DFT results

Compound	Symmetry	measured	Functional	Result
Ac₅Rh₂O₁₂	No. 12	-	HSE06	calculated direct gap Eg^dir 0.69 eV
K₂MoO₄	No. 12	density 3.105 g/cm³ (monoclinic, X-ray powder diffraction)	HSE06	calculated direct gap Eg^dir 6.18 eV; calculated Eg^SOC 6.02 eV; volumetric mass density 3.03 g cm⁻³; signed distance to the hull of all other phases (positive above) -153 meV/atom
Bi₂TeS₂	No. 62	-	HSE06	calculated direct gap Eg^dir 1.05 eV
Sr₂SiS₄	No. 11	band gap 4.35 eV (monoclinic P21/m, powder, diffuse reflectance)	HSE06	calculated direct gap Eg^dir 4.11 eV
BaSb2O6	P-31m	-	HSE06	calculated direct gap Eg^dir 4.99 eV
GeSb₁₂O₂₀	No. 197	-	HSE06	calculated direct gap Eg^dir 3.76 eV; calculated Eg^SOC 3.30 eV
CuAlTeSe	No. 9	-	HSE06	calculated direct gap Eg^dir 2.18 eV; calculated Eg^SOC 2.07 eV; volumetric mass density 5.00 g cm⁻³; signed distance to the hull of all other phases (positive above) 16 meV/atom
Rb₃ScNb₂O₈	No. 164	-	HSE06	calculated direct gap Eg^dir 5.75 eV